Simulation summary

compound  symmetry  system  theory  remark  result  experiment
ordered InP0.5Sb0.5  R3m, rhombohedral  Te incorporated on the Sb sublattice, site fraction 1/7  PBEsol  -  substitution energy E_sub -0.12 eV  -
WCTe  Cmc2_1, orthorhombic  2D form, layer count 1  LDA  -  electron work function 4.47 eV  -
L12 Ag3Mg  -  (111) facet, t_film = 9.6 Å  EAM (force field)  -  surface energy γ 0.74 J/m²  -
RuGe  Pm-3m, cubic  Pd incorporated on the Ru sublattice, site fraction 1/16  PBEsol  doubtful  substitution energy E_sub 0.19 eV  -
NbW2CrP2  P4mm  (110) surface, 9.0 Å film  PBE  doubtful  surface energy γ 1.63 J/m²  -
In2Ga3As4Sb  R3m  (11-20) surface, 8.4 Å film  HSE06  -  calculated bandgap energy 1.62 eV  -
Ag4Ga4S6TeSe  P1, triclinic  -  PBEsol+D3(BJ)  -  electron effective mass 0.10 m₀  -
AlSc2N3  I4/mmm  (001) surface, 13.1 Å film  LDA  doubtful: it includes the strain energy of another functional's geometry  surface energy γ 1.24 J/m²  -
HfTaSi  Ima2, orthorhombic  -  SevenNet-l3i5 (machine-learned potential)  -  bulk modulus 166 GPa  -
CdZnSSe  Pmc2_1, orthorhombic  neutral antisite S on the Se sublattice, 32-atom simulation cell  HSE06@PBE  -  calculated widest gap in the density of states around E_F 2.004 eV; calculated highest occupied to lowest unoccupied eigenvalue gap 2.004 eV  Cd0.5Zn0.5S0.5Se0.5 (wurtzite, P63mc): band gap = 2.45 eV (film, 300 K, optical transmission)
Cu3In2AlO6  C2/m, monoclinic  -  MACE-MPA-0 (machine-learned potential)  -  bulk modulus 131 GPa  -
Ir2ZnSi2  P-3m1  (0001) surface, 11.0 Å film  PBE  -  electron work function 5.06 eV  -
ordered Sn0.5Ge0.5  P3m1, trigonal  neutral vacant Sn site (site 3 of 3), 24-atom simulation cell  r2SCAN  -  average displacement of first-nearest-neighbor atoms away from the defect site -0.470 Å; maximum atomic displacement in the host lattice 0.569 Å  -
fluorite-type NiSi2  -  neutral interstitial Si, 24-atom simulation cell  PBEsol  -  maximum atomic displacement in the host lattice 0.325 Å  -
ZrGa2-type TiAl2  -  neutral vacant Al site (site 3 of 3), 36-atom simulation cell  LAK  -  density of states N(E) averaged over approximately E_F ± 0.4 eV 0.498 states/eV per atom  -
CaSc2ZrO6  P2_1/c, monoclinic  (010) facet, t_film = 7.7 Å  PBEsol  -  average distance from each atom to its closest neighbor 2.019 Å; vertical distance between the film's topmost and bottommost nuclei 7.167 Å; shortest interatomic contact 1.908 Å  -